CsCl in P6̄m2, No. 187 / r²SCAN+rVV10 / net magnetization 0.00 μB per atom
UOs3B2 in P6/mmm / DFT (PBE) / cell volume per atom 13.3 Å³/atom [measured: volume 13.10 Å³/atom (diffraction)]
AlPtLa in P2₁/c, No. 14 / DFT (r2SCAN) / net magnetization 0.00 μB per atom
Pd₃Ni₅ in P4/mmm, No. 123 / DFT (r2SCAN) / formation energy per atom 0.05 eV per atom
hexagonal SrLiPO₄ in P6₃, No. 173 / hybrid DFT (HSE06) / computed electronic band gap 6.16 eV
Al₂Ni in Pnma, No. 62 / DFT (r2SCAN) / cell volume per atom 13.1 Å³/atom
Nb₃Ta₂Si₃B in Cmcm, No. 63 / DFT (PBE) / net magnetization 0.00 μB per atom
CuAgCs₂Te₄ in I4̄m2, No. 119 / DFT (r2SCAN) / net magnetization 0.00 μB per atom